crystal  space group  theory  bulk elastic modulus [GPa]  experimental value
Li  Fm-3m  DFT-PBE  14  Li (Im-3m): bulk modulus = 11.6 GPa (experimental value quoted from Kittel's table)
Sn2Ag3Pd3  Pmm2, orthorhombic  MACE-MPA-0 (machine-learned potential)  94  -
VGaCs4Cl12  R-3m, rhombohedral  SevenNet-0 (machine-learned potential)  8  -
SnPbBi2O6  R-3, rhombohedral  SevenNet-l3i5 (machine-learned potential)  62  -